With r²SCAN+rVV10, we obtain for orthorhombic HfNi₃ in Pmmn a mass density of 11.72 g/cc, an energy relative to the most stable decomposition products of 65 meV/atom, an E_coh of 5.80 eV per atom and a N(E_F) of 0.39 per eV per atom. With r²SCAN+rVV10, we obtain for orthorhombic In₂PbS₄ in Pnma a cell volume per atom of 22.2 Å3/atom. In experiments on In2PbS4 (Pnma), the volume is 22.13 Å³/atom (diffraction).